DFT results

- C14 TiCr2 [P63/mmc]: B3LYP cell length a 4.908 Å, unit cell dimension c 7.805 Å; vs experiment: a = 4.932, c = 7.961 Å (MgZn2 type (C14), high-temperature phase)
- chalcopyrite AgGaS₂ [I4̄2d], at the r2SCAN geometry: r²SCAN with independent particles and HSE06's gap, where absorption reaches 1 per μm theoretical optical band gap 2.38 eV; vs experiment: band gap = 2.55 eV (chalcopyrite)
- antifluorite Na₂Te, geometry: r2SCAN-rVV10: DD-RSH-CAM with spin-orbit coupling theoretical Eg 3.67 eV
- Aurivillius-phase Bi₂Nb₂O₉Sr [Cmc2₁]: SCAN cell length a 24.898 Å, b lattice parameter 5.551 Å, unit cell dimension c 5.568 Å; vs experiment: a = 25, b = 5.506, c = 5.506 Å (diffraction, on the paper's own axes)
- KO₃Ta [Pm3̄m]: r²SCAN+D4 (remark: without LO-TO splitting) highest phonon wavenumber at q = 0 (without LO–TO splitting) 535 1/cm; vs experiment: highest zone-centre phonon = 546 cm⁻¹ (single crystal, 300 K, hyper-Raman scattering)
- BBr₃O₇Pb₇ [C2/c]: r²SCAN0 cell length a 16.459 Å, b lattice parameter 8.879 Å, unit cell dimension c 21.498 Å, angle β between lattice vectors a and c 98.83 degrees
- T′-CuNd₂O₄: vdW-DF3-opt2 (remark: the same as without the splitting, since it is a metal in vdW-DF3-opt2) highest phonon frequency as q → 0 including the nonanalytic term 507 1/cm
- β-HPd: B3LYP formation energy per atom 0.01 eV per atom